Na2BaV4N8 (#139) by r2SCAN => magnetic moment 0.00 μ_B/atom
Ba2PdPt (211) surface (#225) by PBE => surface formation energy 0.48 J/m²
LiBa2Ir3 (#166) by PBE => magnetic moment 0.00 μ_B/atom
ε-Fe2N-type W2C by r2SCAN => formation enthalpy 0.01 eV atom⁻¹ [observed: W2C (P-3m1): formation enthalpy = -26.4 kJ/mol (298 K)]
NaYSiSe4 (#40) by r2SCAN => calculated smallest valence-to-conduction band separation at the same k-point 2.29 eV
BaY3In4 (#123) by PBE => calculated electronic band gap 0.00 eV
Sc2OsIr (#225) by r2SCAN => atomic volume 16.4 Å3/atom
Cu2O grown at 1100 °C (anion share 1) with Na at a doping level of 10^19.85 cm⁻³ by VASP (PBEsol) => acceptor ionization energy E_A 0.145 eV
Ca4O3(OH)2 (#164) by r2SCAN+rVV10 => atomic volume 12.1 Å3/atom
Cd2GeO4 (#33) by r2SCAN+rVV10 => magnetic moment 0.00 μ_B/atom
Na2SiTeO6 (#2) by r2SCAN => calculated smallest valence-to-conduction band separation at the same k-point 3.28 eV
CsRbGa2O4 (I-4) by r2SCAN => atomic volume 17.1 Å3/atom
Si: silicon with 2 C and 1 O added, and 1 Si removed, structure 9e3b41 by our DFT code (PBEsol) => energy change from the start -0.35 eV
+1%-strained Ge(111) with a mixed 2:1 Cl/N termination by PBEsol => grafting energy E_graft 0.734 eV per site
WSeS (#164) by HSE06 => calculated electronic band gap 1.41 eV [observed: WSeS (P3m1): optical gap = 1.9 eV (film, 1 layer, 0 K, photoluminescence)]
CaAg (Cmcm), (150) surface by r2SCAN => workfunction 2.96 eV
Cs2HfI6 (#164) by r2SCAN+rVV10 => calculated electronic band gap 2.42 eV
4-fold vacancy next to a single Mg atom in polar HfO2 (Δμ(O) = −2 eV) by our DFT code (r2SCAN, Freysoldt) => energy depth of the first captured electron 1.71 eV, defect relaxation energy for the first captured electron 1.12 eV, effective correlation energy U_eff 0.350 eV, E_b 1.21 eV
KScO2 (#166) by r2SCAN => atomic volume 13.7 Å3/atom
BeMoO4 (I-4) by r2SCAN => E_ST (hole) 0.51 eV, hole polaron level depth (ε_pol − E_VBM) 1.08 eV
UO3 (Pm-3m), (100) surface, another cut by r2SCAN+rVV10 (remark: may be polar) => surface formation energy 1.88 J/m²
Na2LiYH6 (P21/c) by r2SCAN => formation enthalpy -0.31 eV atom⁻¹
YCu2O2Cl (Cmmm) by r2SCAN => calculated electronic band gap 1.90 eV
KTaN2 (#129) by r2SCAN => atomic volume 16.9 Å3/atom